Computed values

BaPb3Fe2Nb2O12 [P42nm] by r2SCAN+U → energy relative to competing phases 24 meV atom⁻¹
Tl₂GaTiAs₃O₁₂ [No. 198] by HSE06 hybrid DFT → theoretical band gap 4.11 eV
BN [P-6m2] by an optimally tuned hybrid → theoretical band gap 6.80 eV; vs experiment: optical gap 6.04 eV (deep-UV cryogenic micro-photoluminescence of the exciton)
D019 GaTi₃, (101̄0)-oriented surface by r2SCAN meta-GGA → surface energy γ 2.06 J m⁻²
GdCuO₂ (gadolinium copper oxide) [No. 166] by r2SCAN meta-GGA → volumetric mass density 6.56 g/cm^3, energy relative to competing phases 22 meV atom⁻¹, energy of cohesion 5.90 eV per atom
BaPbFeNbO6 [Aem2] by r2SCAN+U → atomic volume 13.2 Å3/atom
Be12SiB6 [Pmm2] by r2SCAN meta-GGA → volumetric mass density 2.22 g/cm^3, energy relative to competing phases 45 meV atom⁻¹, energy of cohesion 4.61 eV per atom, N(E_F) 0.12 per eV per atom
ordered Mg₀.₂₅Hg₀.₇₅As₄ [No. 2] by r2SCAN meta-GGA → LTC in the direction of easiest heat flow at room temperature from the phonon Boltzmann equation at the r2SCAN level 0.63 W/mK
Ti₈CN₇ [No. 225] by r2SCAN meta-GGA → magnetization M 0.00 Bohr magnetons per atom
BiGe₂O₆ [No. 162], (101̄1)-oriented surface by r2SCAN+rVV10 → surface energy γ 1.07 J m⁻²
Lu₃S₄ (lutetium sulfide) [No. 65], spin-orbit: if heavy by the bands' velocities (r2SCAN, with PBEsol's spin-orbit correction) → ħω_p (r²SCAN) 3.98 eV
AlLaBa₃GeO₈ [No. 7], temperature: 300 by Boltzmann equation in PET-MAD, on a structure that the potential relaxed and DFT didn't → average κ_L at room temperature (MLIP, BTE) 1.25 W/mK, phonon thermal conductivity in the direction of highest conductivity at room temperature from Boltzmann transport calculations with an ML potential 1.39 W/mK, lowest principal lattice thermal conductivity (LTC) at room temperature from a phonon BTE calculation with a machine learning potential (MLP) 1.02 W/mK, max/min LTC anisotropy at room temperature (MLIP-BTE) 1.37, isotropic average of κ_l at room temperature in the absence of isotopic disorder (MLFF-based Boltzmann transport calculation) 1.25 W/mK, mean ratio of phonon linewidth to phonon frequency at room temperature from the Boltzmann equation with MLIP force constants 3.64 %
ordered MgTe₀.₅S₀.₅ [No. 160] by r2SCAN+rVV10 → ΔH_f -1.27 eV per atom
Tl₄SiS₄ [No. 9] by HSEsol → ΔH_f -0.56 eV per atom
SnAl₂Si₂O₈ [No. 15] by r2SCAN meta-GGA → volumetric mass density 3.29 g/cm^3, energy relative to competing phases 47 meV atom⁻¹, energy of cohesion 6.11 eV per atom
ordered Cd₀.₅Zn₀.₅Sb₁.₅As₀.₅ [No. 76] by perturbation theory (r2SCAN) → high-frequency dielectric constant used as input to AMSET 12.6
Cu-In compound Cu₃In [No. 63] by DFT-LDA → atomic volume 13.1 Å3/atom
Sn₃Se₄ (tin selenide) [No. 166] by optB86b-vdW → atomic volume 26.4 Å3/atom
LiSbSe₂ [No. 227] by r2SCAN+rVV10 → theoretical band gap 1.34 eV
cubic BAs [F-43m], temperature: 300 by Boltzmann equation in r2SCAN+rVV10 → isotropically averaged lattice contribution to the thermal conductivity at room temperature (vdW-corrected r2SCAN) 1427.70 W/mK, lowest directional κ_L at room temperature (r2SCAN, phonon BTE) 1427.65 W/mK, κ_L,max/κ_L,min at room temperature (r2SCAN, BTE) 1.00, average phonon broadening relative to mode frequency at room temperature from the BTE with the r2SCAN functional 0.03 %, proportion of κ_L due to wave-like phonon tunnelling at room temperature (Boltzmann equation, r2SCAN) 0.04 %; vs experiment: thermal conductivity 1200 W/(m K) (300 K)
Ru-Be compound RuBe₃ [No. 139], (101)-oriented surface by r2SCAN meta-GGA → surface energy γ 2.61 J m⁻²
Sc₄Rh₇As₆ (scandium rhodium arsenide) [No. 229] by r2SCAN meta-GGA → shear elastic modulus 67 GPa, elastic modulus 178 GPa
GaAlTe2 [R3m], temperature: 600, bands: hse06, carriers: holes, doping: 19 by strained cells' stresses (r2SCAN+rVV10) → longitudinal elastic stiffness given to AMSET 48 GPa
ScSb₃Te₆ [No. 166] by r2SCAN+rVV10 → BTE-calculated LTC along the a axis at room temperature using r2SCAN 1.89 W/mK, r2SCAN lattice thermal conductivity κ_L in the b direction at room temperature from the phonon Boltzmann equation 1.89 W/mK, c-axis phonon thermal conductivity κ_ph at room temperature (Boltzmann transport equation, r²SCAN meta-GGA) 0.63 W/mK, thermal-conductivity-weighted median phonon mean free path at room temperature from r2SCAN BTE calculations 33.8 nm, κ_L (avg., isotopically pure, 300 K, r2SCAN-BTE) 1.48 W/mK, fractional four-phonon contribution to the inverse lifetime of heat-carrying phonons at room temperature from Boltzmann transport theory at the r2SCAN level 7.2 %